Calculated properties

layered hexagonal AlN
functional: rev-vdW-DF2
computed band gap: 3.62 eV
measured: AlN (adamantine, P63mc): band gap = 6.2 eV (300 K)

Hf3V2N5 (Immm), on the lattice of Hf3Zr2N5
functional: PBE
remark: doubtful
spin polarisation near the Fermi level: 33.89 %
largest spin moment on one atom: 1.624 μB

Si2CGe (P-4m2, tetragonal), uniaxial strain ε = -1% along [110]
functional: r2SCAN
mean transverse strain: 0.255 %

ScAlO3 (R3c, rhombohedral), +3% (0001) biaxial strain
functional: PBEsol
strain normal to the (0001) plane: -2.225 %

Sc3InAlN5 (R3m, rhombohedral)
functional: PET-OMat-S (machine-learned potential)
elastic constant C44: 97.93 GPa
Poisson's ratio (Hill average): 0.256
longitudinal speed of sound in a polycrystal: 8.221 km/s
transverse speed of sound in a polycrystal: 4.711 km/s
elastic Debye temperature: 696.1 K

PbSi4C5 (I-4m2, tetragonal)
functional: PBEsol
volume: 11.6 Å³ per atom

NiClI (R3m, rhombohedral), at 4 GPa
functional: PBE+D3(BJ)
net moment: 0.62 μB per atom

ZnSnO3 (R32, rhombohedral)
functional: rigid-ion Morse (force field)
remark: without LO-TO splitting
top optical phonon: 771 cm⁻¹

Al2InGaO6 (R3, rhombohedral), at 2 GPa
functional: PBEsol
computed smallest direct gap: 3.422 eV

Al2AsSb (R3m, rhombohedral), +1% (0001) biaxial strain
functional: revPBE
computed smallest direct gap: 0.499 eV

La2TiScO6 (R-3, rhombohedral)
functional: PBEsol
energy of formation: -3.46 eV per atom

Fe4BiP (P4mm, tetragonal)
functional: SCAN
net moment: 0.00 μB per atom

A15 Mo3Ga (Pm-3n)
functional: PBEsol
energy of formation: -0.20 eV per atom
measured: formation enthalpy = -66.4 kJ/mol (powder, high-temperature direct synthesis calorimetry)

Ti4Si3Ge (Fmmm)
functional: MACE-MPA-0 (machine-learned potential)
remark: without LO-TO splitting
top optical phonon: 377 cm⁻¹

CaZn2P2 (P-3m1, trigonal), uniaxial strain ε = -2% along [0001]
functional: r2SCAN
computed smallest direct gap: 1.310 eV

CoNi2Cu3 (Cm, monoclinic)
functional: LDA
density of states within about 0.2 eV of the Fermi level: 1.390 states/eV per atom
spin polarisation near the Fermi level: -71.98 %
largest spin moment on one atom: 1.473 μB